crystal, space group, system, theory, remark, result, experiment
graphite (C), #194, -, GFN1-xTB (tight binding), -, volume 8.6 Å³/atom, volume 8.82 Å³/atom (diffraction)
hexagonal Pd2Ge, -, "ε_biax = +4.5% in the (10-10) plane, all other strains zero", PBEsol, -, "density of states within about 0.2 eV of the Fermi level 0.267 states/eV per atom; energy relative to the unstrained cell 60.39 meV/atom; mean in-plane stress, positive in tension 12.72 GPa", -
Gd2Si2O7, #12, -, PBE+U, -, largest spin moment on one atom 6.840 μB, -
ordered Hf0.5Zr0.5S1.5Se0.5, -, two-dimensional structure, r2SCAN, doubtful: it includes the strain energy of another functional's geometry, formation energy -1.73 eV/atom, -
ordered SnS0.5Se1.5, -, "two-dimensional structure, with the lattice vectors of Mo2SSe3", PBE, doubtful, density of states within about 0.2 eV of the Fermi level 0.331 states/eV per atom, -
Sr2AlNbO6, #123, -, PBEsol, doubtful, hole mass (harmonic mean over directions) 1.225 m_e, -
MoSi2-type Au2Al, #139, -, r2SCAN, -, formation energy -0.32 eV/atom, Au2Al (γ): formation enthalpy -104.7 kJ/mol
FeCoPt2, #225, -, r2SCAN, not the ground state, magnetic moment 1.51 μB/atom, -
HfVS4, #164, under biaxial strain of -2% in the (0001) plane, PBE+D3(BJ), -, volume 18.4 Å³/atom, -
SrPbO2, #28, -, r2SCAN, -, hole mass (harmonic mean over directions) 0.327 m_e, -
RuNiSi3, I4mm, -, PBE, -, formation energy -0.25 eV/atom, -
Si2CO6, C2, "+2.4% uniaxial strain along [010], other dimensions held", LDA, doubtful, energy relative to the unstrained cell 2.310 meV/atom, -